{"compound": "wurtzite CdS", "space_group": "P6₃mc", "system": "at 6 GPa", "experiment": "CdS (P63mc) at ambient pressure: band gap = 2.42 eV", "method": "DFT-HSE06", "calculated minimum direct band gap [eV]": 2.194}
{"compound": "InRhTe₂", "space_group": "R-3m", "system": "on the lattice of AuRhTe2", "method": "MS1", "density of states N(E) averaged over approximately EF ± 0.2 eV [states/eV per atom]": 0.407, "⟨vF⟩ [10⁵ m/s]": 5.799}
{"compound": "CaLiBi", "space_group": "I4/mmm", "method": "DFT-PBEsol", "bulk modulus [GPa]": 33}
{"compound": "Sc₂InAlN₄", "space_group": "Cmmm", "system": "-2% biaxial strain in the (100) plane", "method": "r2SCAN0", "calculated band gap [eV]": 2.94}
{"compound": "Lu₂Ti₂O₇", "space_group": "C2/m", "system": "+3% uniaxial strain along [001]", "method": "DFT-HSE06", "lowest zone-center optical phonon frequency (negative if imaginary) [cm^-1]": 102.0}
{"compound": "CuPSe", "space_group": "Pmn21", "method": "DFT-PBEsol", "average volume per atom [Å³ per atom]": 17.0}
{"compound": "Cd₃Hg₂Zn₃S₈", "space_group": "P3m1", "system": "-3% biaxial strain in the (0001) plane, other dimensions held", "method": "DFT-HSE06", "lowest zone-center optical phonon frequency (negative if imaginary) [cm^-1]": 16.46}
{"compound": "NaCdP", "space_group": "F-43m", "method": "DFT-PBEsol", "remark": "doubtful", "lowest zone-center optical phonon frequency (negative if imaginary) [cm^-1]": 161.2}
{"compound": "La4SeO", "space_group": "Cm", "method": "SCAN+rVV10", "calculated band gap [eV]": 0.00}
{"compound": "CaMgGe", "space_group": "P4/nmm", "method": "DFT-r2SCAN", "ΔEf [eV atom⁻¹]": -0.64}
{"compound": "CaMgZn₂Al", "space_group": "I-4m2", "system": "+1.5% biaxial strain in the (001) plane, other dimensions held", "method": "DFT-r2SCAN", "density of states N(E) averaged over approximately EF ± 0.2 eV [states/eV per atom]": 0.464, "strain energy [meV per atom]": 3.377, "average of the two in-plane principal stresses (tension taken as positive) [GPa]": 1.674}
{"compound": "Hf₂MnAu", "space_group": "P4/mmm", "method": "PET-OMat-S (machine-learned potential)", "elastic stiffness c44 [GPa]": 44.88, "ν_VRH": 0.351, "polycrystalline longitudinal sound velocity [km/s]": 3.780, "polycrystalline shear wave velocity [km/s]": 1.811, "elastic-constant Debye temperature TD [K]": 232.7}
{"compound": "ordered CdSe₀.₂₅Te₀.₇₅", "space_group": "Pm", "system": "-1.5% biaxial strain in the (001) plane", "method": "BLYP", "calculated band gap [eV]": 0.38}
{"compound": "L12 Pt₃In", "space_group": "Pm-3m", "system": "-0.8% biaxial strain in the (111) plane", "method": "PET-OMAD-S (machine-learned potential)", "strain energy [meV per atom]": 2.091, "average of the two in-plane principal stresses (tension taken as positive) [GPa]": -2.675}
{"compound": "Nb₃Mo₃AgAl", "space_group": "R3", "method": "DFT-r2SCAN", "remark": "doubtful", "phonon-induced electrical resistivity parallel to the basal plane at 300 K [μΩ·cm]": 174.9, "e-ph resistivity at 300 K (I ∥ c) [μΩ·cm]": 141.5, "electron-phonon coupling constant λ": 1.250, "300 K electron mean free path [nm]": 1.002}
{"compound": "Ba₂NiCuAs₂", "space_group": "P-6m2", "method": "DFT-HSE06", "remark": "doubtful: it includes the strain energy of another functional's geometry", "ΔEf [eV atom⁻¹]": -0.85}